Calculated properties

niobium monosulfide (P-6m2, hexagonal) | PET-OMAD-S (machine-learned potential) | polycrystalline shear modulus in the Voigt-Reuss-Hill approximation: 77.43 GPa | Hill-averaged Young's modulus: 201.9 GPa | stiffness matrix element C11: 231.7 GPa | stiffness matrix element C12: 122.8 GPa | stiffness matrix element C13: 137.3 GPa | stiffness matrix element C33: 301.3 GPa
Ti2GeSi2 (Immm, orthorhombic) | PBEsol+DMFT | largest long-lived d-shell local moment in the paramagnetic state: 0.081 μB | max. instantaneous d moment: 1.636 μB | mass enhancement factor: 1.142
Zr5W (C2/m) | r²SCAN | average volume per atom: 21.9 A^3/atom
RuCuP (F-43m, cubic) | SOGGA | stiffness matrix element C44: 71.61 GPa | VRH Poisson's ratio: 0.353 | longitudinal sound velocity vl (polycrystalline): 6.185 km/s | transverse sound velocity vt of the polycrystalline aggregate: 2.947 km/s | ΘD (elastic): 418.7 K
Ba3O2Se (P-3m1) | PBEsol | average volume per atom: 24.7 A^3/atom
chalcopyrite zinc tin arsenide, biaxially strained by +1% in the (001) plane, cell otherwise fixed | evGW@r2SCAN | calculated lowest direct band-gap energy E_dir: 0.525 eV [observed: unstrained ZnSnAs2 (I-42d): band gap = 0.7 eV (polycrystal, thermal gap from Arrhenius slope of high-temperature conductivity)]
CdHg3Se2Te2 (Cmm2, orthorhombic) | PET-OMat-S (machine-learned potential) | K0: 36 GPa
In2C3N6 (R32, rhombohedral) | HSE06 | calculated Eg: 3.12 eV
Zn6S5Se (C2/m, monoclinic) | r²SCAN | E_form: -0.65 eV per atom
La4Pd2Zn2BC (I4/mmm, tetragonal), ε_[100] = +1.2%, uniaxial | r²SCAN | density of states N(E) averaged over approximately EF ± 0.2 eV: 0.582 states/eV per atom | E_strained − E_unstrained: 0.550 meV per atom | tension-positive uniaxial stress: 0.619 GPa
ZrMnCoGe (F-43m, cubic), -1.5% equibiaxial strain in (001) | B3LYP+SOC | average volume per atom: 13.7 A^3/atom
Y2ScInN4 (Cmmm) | PET-MAD-S 1.6 (machine-learned potential) | polycrystalline shear modulus in the Voigt-Reuss-Hill approximation: 108.3 GPa | Hill-averaged Young's modulus: 267.3 GPa | VRH Poisson's ratio: 0.234 | longitudinal sound velocity vl (polycrystalline): 7.165 km/s | transverse sound velocity vt of the polycrystalline aggregate: 4.223 km/s | ΘD (elastic): 585.9 K
KNa2BiBr6 (R3), +1.6% biaxial strain in the (0001) plane | HISS | calculated lowest direct band-gap energy E_dir: 4.870 eV | E_strained − E_unstrained: 1.278 meV per atom | mean in-plane normal stress in the tension-positive convention: 0.371 GPa
La4AuGa (P4/mmm) | PBEsol | ρλ product along [001]: 18.22 10⁻¹⁶ Ω m²
BaCaLi2P2 (P-3m1, trigonal) | PBEsol | E_form: -1.00 eV per atom
NbVAl (Imma, orthorhombic) | N12 | density of states N(E) averaged over approximately EF ± 0.4 eV: 0.903 states/eV per atom
LaPtGe (I41md) | PBEsol | ρλ product along [001]: 29.57 10⁻¹⁶ Ω m²
Fe2Ni2Al (R-3m, rhombohedral) | LDA | net magnetization: 1.21 μB per atom
Ba2LaRuO6 (P-1, triclinic), external pressure of 16 GPa | PET-OMat-S (machine-learned potential) (remark: not the ground state; doubtful: the cells may differ in a second way, such as a distortion that only some of them made, so their differences needn't come from the stated change) | lowest optical phonon frequency at Γ (imaginary shown as negative): 78.25 cm-1
MnIr2Al3 (P4/mmm) | r²SCAN | net magnetization: 0.46 μB per atom
MgHg7SSe7 (P3m1, trigonal), constrained to the MgCd7SSe7 lattice | PBEsol (remark: without LO-TO splitting) | highest-frequency Γ mode without LO–TO splitting: 293 cm-1
titanium diselenide (P63mc, hexagonal), +1.6% equibiaxial strain in (0001) | HSE06+D3(BJ) (remark: without LO-TO splitting) | highest-frequency Γ mode without LO–TO splitting: 340 cm-1
Ga3AlN4 (P-43m, cubic) | DD-RSH-CAM | calculated lowest direct band-gap energy E_dir: 4.095 eV [observed: Ga3AlN4 (alloy, P63mc): band gap = 3.95 eV (film, 106 nm, 300 K, spectroscopic ellipsometry)]
Ir6SiGe (I-42m), +0.75% uniaxial strain along [001] | PET-MAD-S 1.6 (machine-learned potential) | average volume per atom: 14.0 A^3/atom